Computed values

LiCaAgC4 [Cm, monoclinic] was studied in HSE06, where its theoretical direct band gap equals 3.30 eV.
Within PBE, Y2CrH6 [Fm-3m] is found to have an atomic volume of 9.5 A^3/atom.
CaYIr3Al [P-6m2] was studied in r2SCAN, where its atomic volume equals 17.7 A^3/atom.
Cs2NiO3 [P-1, triclinic] was studied in r²SCAN+U, where its theoretical direct band gap equals 1.01 eV.
Ba3GaGeH5 [R3m, rhombohedral] was studied in DD-RSH-CAM with spin-orbit coupling, where its theoretical Eg equals 1.43 eV.
Within isotropic Eliashberg theory in PBEsol, HfTiAl [P6_3/mmc, hexagonal] is found to have a superconducting Tc within the isotropic approximation to Eliashberg theory of 0.6 K.
Within r2SCAN, K5Na7O6 [P1, triclinic] (without spin polarization) is found to have an atomic volume of 17.9 A^3/atom.
Within PBEsol, YScPdCu [P4/nmm, tetragonal] is found to have a ΔEf of -0.55 eV/atom.
Within r²SCAN+U, BaFe4O5 [Immm] is found to have a density of 5.99 g/cm3 and an energy relative to competing phases of 101 meV per atom.
PbAuF8 [P-1, triclinic] was studied in r2SCAN, where its magnetic moment per atom equals 0.00 Bohr magnetons per atom.
Within r2SCAN, trigonal bismuth orthophosphate is found to have a ΔEf of -2.08 eV/atom. Experimentally, BiPO4 (monoclinic, P21/c) has a formation enthalpy of -1173 kJ/mol.
Within r²SCAN+U, SrMnO3 [Pm-3m] is found to have a max. atomic moment of 2.51 μB, a magnetization of 0.00 T and a FM stabilisation energy against the most favourable competing order of -69 meV per magnetic atom. When it is measured, the ordered moment is 2.6 μB (cubic, for Mn, 77 K).
arsenic (As) [P3m1, trigonal] was studied in r²SCAN+rVV10, where its atomic volume equals 25.1 A^3/atom. When As (R-3m) is measured, the volume is 21.53 Å³/atom (diffraction).
Within r²SCAN+rVV10, MgFeBr4 [R-3m, rhombohedral] is found to have a magnetic moment per atom of 0.00 Bohr magnetons per atom.
Within r²SCAN+rVV10, Sr2FeAs2 [Ibam, orthorhombic] is found to have a ΔEf of -1.00 eV/atom.
Within HSE06, Ac2NiCoO6 [R-3, rhombohedral] is found to have a magnetic moment per atom of 0.30 Bohr magnetons per atom.
Within r2SCAN, CsLuHfO4 [P-1] is found to have an atomic volume of 18.9 A^3/atom.
Within HSEsol, PbSnS2 [R-3m, rhombohedral] is found to have a theoretical Eg of 0.00 eV. Measurements on PbSnS2 (Pnma) find an optical gap of 1.05 eV.
Within r²SCAN+rVV10, cubic dicopper sulfide is found to have a theoretical Eg of 0.00 eV. In experiments on Cu2S (P21/c), the band gap is 1.2 eV (indirect).
ScZr2NbCo2 [Fmm2, orthorhombic] was studied in PBEsol, where its theoretical Eg equals 0.00 eV.
Within an optimally tuned hybrid (PBE-based), LiBaSeF [P4/nmm, tetragonal] is found to have a tuned percentage of short-range HF exchange of 39.7 % and a position variance ⟨r²⟩ − ⟨r⟩² of the tuning Wannier function of 2.74 Å².
Within r2SCAN, NaRuP [P4/nmm] is found to have a magnetic moment per atom of 0.00 Bohr magnetons per atom.
Cs3SbBr6 [Fm-3m] was studied in r²SCAN+rVV10, where its density equals 3.68 g/cm3, its energy relative to competing phases equals 103 meV per atom and its E_coh per atom equals 2.86 eV/atom.
tetragonal YOF [P4/nmm] was studied in r2SCAN, where its atomic volume equals 13.3 A^3/atom. In the lab, YOF (R-3m) shows a volume of 13.10 Å³/atom (diffraction).